Computed values

1. tetragonal IrPtNiAl3 [P4mm]: SevenNet-l3i5 (machine-learned potential) elastic constant C44 50.99 GPa, Poisson's ratio (Hill average) 0.432, longitudinal speed of sound in a polycrystal 4.579 km/s, transverse speed of sound in a polycrystal 1.585 km/s, elastic Debye temperature 224.6 K
2. tetragonal ordered TiTa0.5Nb0.5C2 [P4/mmm]: MACE-MPA-0 (machine-learned potential) elastic constant C44 183.1 GPa, Poisson's ratio (Hill average) 0.222, longitudinal speed of sound in a polycrystal 8.539 km/s, transverse speed of sound in a polycrystal 5.105 km/s, elastic Debye temperature 762.3 K
3. cubic elemental potassium [Im-3m]: GGA-PBEsol elastic constant C44 2.91 GPa, Poisson's ratio (Hill average) 0.339; vs experiment: C44 1.88 GPa (single crystal, 298 K, adiabatic), Poisson's ratio 0.35 (bcc, 298 K, annealed)
4. hexagonal ReB2 [P63/mmc]: PET-OMAD-S (machine-learned potential) elastic constant C44 256.9 GPa, Poisson's ratio (Hill average) 0.188, longitudinal speed of sound in a polycrystal 7.191 km/s, transverse speed of sound in a polycrystal 4.458 km/s, elastic Debye temperature 704.3 K; vs experiment: C44 269 GPa (hexagonal ReB2 type, 295 K, resonant ultrasound spectroscopy), Poisson's ratio 0.163 (polycrystal, 300 K, resonant ultrasound spectroscopy), Debye temperature 738 K (polycrystal, 300 K, from elastic constants, resonant ultrasound spectroscopy)
5. gallium monophosphide, at a pressure of 2 GPa: GGA-PBEsol elastic constant C44 69.82 GPa, Poisson's ratio (Hill average) 0.258, longitudinal speed of sound in a polycrystal 6.259 km/s, transverse speed of sound in a polycrystal 3.576 km/s, elastic Debye temperature 438.5 K; vs experiment: GaP (F-43m) at ambient pressure: C44 70.47 GPa (single crystal, 300 K), Poisson's ratio 0.31 (single crystal), longitudinal speed of sound 6.32 km/s (298 K), transverse speed of sound 3.75 km/s; GaP (cubic, F-43m) at ambient pressure: Debye temperature 445 K (300 K)
6. WTaGe2Si2 [P4mm]: MACE-MPA-0 (machine-learned potential) elastic constant C44 120.3 GPa, Poisson's ratio (Hill average) 0.217, longitudinal speed of sound in a polycrystal 5.665 km/s, transverse speed of sound in a polycrystal 3.406 km/s, elastic Debye temperature 456.3 K
7. rock-salt SrS [Fm-3m]: DFT-LDA elastic constant C44 26.81 GPa, Poisson's ratio (Hill average) 0.239, longitudinal speed of sound in a polycrystal 5.288 km/s, transverse speed of sound in a polycrystal 3.098 km/s, elastic Debye temperature 346.5 K
8. hexagonal ordered TaAs0.5P0.5 [P-6m2]: PET-MAD-S 1.6 (machine-learned potential) elastic constant C44 161.7 GPa, Poisson's ratio (Hill average) 0.236, longitudinal speed of sound in a polycrystal 5.087 km/s, transverse speed of sound in a polycrystal 2.990 km/s, elastic Debye temperature 387.5 K
9. cubic ordered Ta0.5Nb0.5 [Pm-3m]: GGA-PBEsol elastic constant C44 46.99 GPa, Drude plasma energy (mean over directions) 9.200 eV, resistivity times mean free path, ρλ (mean over directions) 3.971 10⁻¹⁶ Ω m², Poisson's ratio (Hill average) 0.378, longitudinal speed of sound in a polycrystal 4.516 km/s, transverse speed of sound in a polycrystal 1.997 km/s
10. Y2ScGaN4 [R-3m]: PET-OMAD-S (machine-learned potential) elastic constant C44 73.83 GPa, Poisson's ratio (Hill average) 0.324, longitudinal speed of sound in a polycrystal 6.830 km/s, transverse speed of sound in a polycrystal 3.483 km/s, elastic Debye temperature 504.2 K
11. cubic NbIr3 [Pm-3m]: GGA-PBEsol elastic constant C44 269.8 GPa, Poisson's ratio (Hill average) 0.235, longitudinal speed of sound in a polycrystal 5.819 km/s, transverse speed of sound in a polycrystal 3.423 km/s, elastic Debye temperature 462.1 K
12. cubic CuAl3 [Pm-3m]: GGA-PBEsol elastic constant C44 30.67 GPa, Poisson's ratio (Hill average) 0.326, longitudinal speed of sound in a polycrystal 6.145 km/s, transverse speed of sound in a polycrystal 3.122 km/s, elastic Debye temperature 424.7 K
13. 2H graphite (carbon), (0001)-plane biaxial strain: +2.4%: rev-vdW-DF2 elastic constant C44 18.32 GPa, energy relative to the unstrained cell 35.30 meV/atom, mean in-plane stress, positive in tension 26.56 GPa, Poisson's ratio (Hill average) 0.144; vs experiment: unstrained C (graphite, P63/mmc): C44 3.84 GPa (inelastic neutron scattering), Poisson's ratio 0.31 (polycrystal, 298 K, isotropic graphite, extrapolated to zero porosity)
14. tetragonal titanium(II) hydride, at a pressure of 9 GPa: PET-OMAD-S (machine-learned potential) elastic constant C44 29.69 GPa, Poisson's ratio (Hill average) 0.419, longitudinal speed of sound in a polycrystal 7.105 km/s, transverse speed of sound in a polycrystal 2.647 km/s, elastic Debye temperature 477.6 K
15. TiMoN [I-4m2]: PET-OMAD-S (machine-learned potential) elastic constant C44 90.44 GPa, Poisson's ratio (Hill average) 0.294, longitudinal speed of sound in a polycrystal 6.952 km/s, transverse speed of sound in a polycrystal 3.757 km/s, elastic Debye temperature 550.4 K
16. tetragonal TiNbRu2 [P4/mmm]: MACE-MPA-0 (machine-learned potential) elastic constant C44 57.52 GPa, Poisson's ratio (Hill average) 0.352, longitudinal speed of sound in a polycrystal 5.840 km/s, transverse speed of sound in a polycrystal 2.789 km/s, elastic Debye temperature 376.4 K
17. RbLuS2 [R-3m]: PET-OMAD-S (machine-learned potential) elastic constant C44 27.48 GPa, Poisson's ratio (Hill average) 0.270, longitudinal speed of sound in a polycrystal 3.697 km/s, transverse speed of sound in a polycrystal 2.075 km/s, elastic Debye temperature 233.8 K
18. TiMoN2 [P-6m2]: MACE-MPA-0 (machine-learned potential) elastic constant C44 86.11 GPa, Poisson's ratio (Hill average) 0.321, longitudinal speed of sound in a polycrystal 8.578 km/s, transverse speed of sound in a polycrystal 4.401 km/s, elastic Debye temperature 685.2 K
19. trigonal Al3PSb2 [P3m1]: PET-OMAD-S (machine-learned potential) elastic constant C44 26.16 GPa, Poisson's ratio (Hill average) 0.286, Vickers hardness (empirical estimate) 4.440 GPa, longitudinal speed of sound in a polycrystal 5.094 km/s, transverse speed of sound in a polycrystal 2.787 km/s, elastic Debye temperature 312.4 K
20. GaBNAs [P-6m2], -0.5% biaxial strain in the (0001) plane: PBE+D3(BJ) elastic constant C44 5.66 GPa, energy relative to the unstrained cell 1.510 meV/atom, Poisson's ratio (Hill average) 0.271
21. TiNi2Sn [Fm-3m]: GGA-PBEsol elastic constant C44 78.85 GPa, Poisson's ratio (Hill average) 0.390
22. tetragonal WMoCuAl5 [P4/mmm]: MACE-MPA-0 (machine-learned potential) elastic constant C44 104.9 GPa, Poisson's ratio (Hill average) 0.306, longitudinal speed of sound in a polycrystal 6.290 km/s, transverse speed of sound in a polycrystal 3.326 km/s, elastic Debye temperature 456.1 K
23. tetragonal KLiS [P4/nmm]: PET-OMAD-S (machine-learned potential) elastic constant C44 16.11 GPa, highest zone-centre vibration of the computed cell 403.9 cm⁻¹, Poisson's ratio (Hill average) 0.242, longitudinal speed of sound in a polycrystal 5.079 km/s, transverse speed of sound in a polycrystal 2.964 km/s, elastic Debye temperature 354.9 K
24. trigonal SrMg2As2 [P-3m1]: PET-OMAD-S (machine-learned potential) elastic constant C44 40.36 GPa, Poisson's ratio (Hill average) 0.202, longitudinal speed of sound in a polycrystal 4.947 km/s, transverse speed of sound in a polycrystal 3.024 km/s, elastic Debye temperature 342.0 K